Simulation summary

compound	space group	case	method	computed E_g [eV]	measured
2H-WSe2	-	pressurized to 0.5 GPa	GW (G0W0 from PBE)	1.19	WSe2 (2H, P63/mmc) at ambient pressure: band gap = 1.2 eV (bulk, indirect)
Au2O3	Fdd2	-	HSE06@PBE	2.44	-
hexagonal BN	-	-	GW (G0W0 from PBE)	4.87	band gap = 6.4 eV (hexagonal, approximate)
ordered Sc0.5Al0.5N	P-3m1	-	DFT-PBE	0.32	-
ScLaO3	P3m1	-	HSE03	4.80	ScLaO3 (Pnma): band gap = 6.0 eV (onset of optical conductivity)
NbTaIn2P4Br4	-	two-dimensional structure	DFT (r2SCAN)	0.60	-
Ni	Fm-3m	+2.4% biaxial strain in the (111) plane	DFT-PBE	0.00	unstrained Ni (Fm-3m): band gap = 0 eV (a metal, no gap)
LaAu	Cmcm	-	DFT-PBEsol	0.00	-
vaterite CaCO3 (Ama2 model)	-	pressurized to 2.5 GPa	DFT-PBEsol	4.47	-
SnGeSi2O8	P2/m	-	HSE06@PBE	4.01	-
CuPt-ordered Ga0.5Al0.5As	-	-2.25% uniaxial deformation along [0001]	GW (G0W0 from PBEsol)	1.59	-
hexagonal Li3P	P63/mmc	-	B3PW91	1.90	-